First-principles data

| formula | symmetry | case | method | remark | result | observed |
|---|---|---|---|---|---|---|
| MoNi3 | Pmmm | - | DFT (LDA) | doubtful: it includes the strain energy of another functional's geometry | energy relative to the I4/mmm structure 72.82 meV/atom | - |
| titanite-type TaAlCaO5 | - | - | HLE16 | - | computed band gap 3.82 eV | - |
| ZrCa2GeN4 | P2/m | at p = 4 GPa | GW (G0W0@r2SCAN) | - | computed smallest direct gap 1.696 eV | - |
| In4S4TeSe | Imm2 | - | r2SCAN+D3(BJ) | - | volume 30.7 Å³/atom | - |
| sodium strontium arsenide (NaSrAs) | F-43m | - | SCAN+rVV10 | - | volume 30.7 Å³/atom | NaSrAs (P-62m): volume 27.04 Å³/atom (diffraction) |
| B20 RuGe | - | ε_[111] = +1%, uniaxial | BEEF-vdW | without LO-TO splitting | top optical phonon 286 cm-1 | - |
| Al5As4Sb | R3m | on the lattice of Ga5As4Sb | GFN1-xTB (tight binding) | - | lowest optical phonon at the zone centre (negative if imaginary) 27.53 cm⁻¹ | - |
| copper mercury gallium telluride (CuHg2GaTe4) | Cm | - | DFT-r2SCAN | - | volume 31.2 Å³/atom | - |
| ruthenium germanide (Ru5Ge) | P-3m1 | - | revTPSS | - | computed band gap 0.00 eV | - |
| ZrSi2 | Cmcm | -3% biaxial strain in the (001) plane, other dimensions held | DFT-HSE06 | - | density of states within about 0.2 eV of the Fermi level 0.157 states/eV per atom; energy relative to the unstrained cell 30.47 meV/atom; mean in-plane stress, positive in tension -10.56 GPa | - |
| Sn3Ge8Pb | P3m1 | - | rev-vdW-DF2 | without LO-TO splitting | top optical phonon 238 cm-1 | - |
| alpha-MgH2 | P4_2/mnm | - | DFT-HSE06 | - | computed band gap 4.86 eV | - |
| Hg3BeMg2Se3Te3 | Cm | - | PET-MAD-S 1.6 (machine-learned potential) | - | bulk modulus 44 GPa | - |
| calcium tin telluride (Ca2SnTe3) | P-3m1 | - | DFT-PBEsol | - | elastic Debye temperature 231.2 K | - |
| francium rubidium silver telluride (FrRbAg2Te2) | P-3m1 | at p = 3 GPa | AM05 | - | lowest optical phonon at the zone centre (negative if imaginary) 43.91 cm⁻¹ | - |
| TiZrSe4Br4 | C2 | - | rVV10 | without LO-TO splitting | top optical phonon 307 cm-1 | - |